Simulation summary

LDA predicts that Au3Ag2Sn (space group C2/m) (-1.2% biaxial strain in the (001) plane) has a computed bandgap energy of 0.0 eV.
PBE gives FeNi2O4 (space group Fd-3m) (+1% biaxial strain in the (001) plane) (remark: doubtful) a computed bandgap energy of 0.0 eV.
GW (G0W0@PBE) gives trigonal Ga2AlN3 (space group P3m1) a computed bandgap energy of 3.4 eV. In experiments on Ga2AlN3 (alloy, P63mc), the band gap is 4.09 eV (film, photoluminescence peak).
PBEsol gives monoclinic InSc2BN4 (space group Cm) (cell parameters taken from InAl2BN4) a computed bandgap energy of 1.1 eV.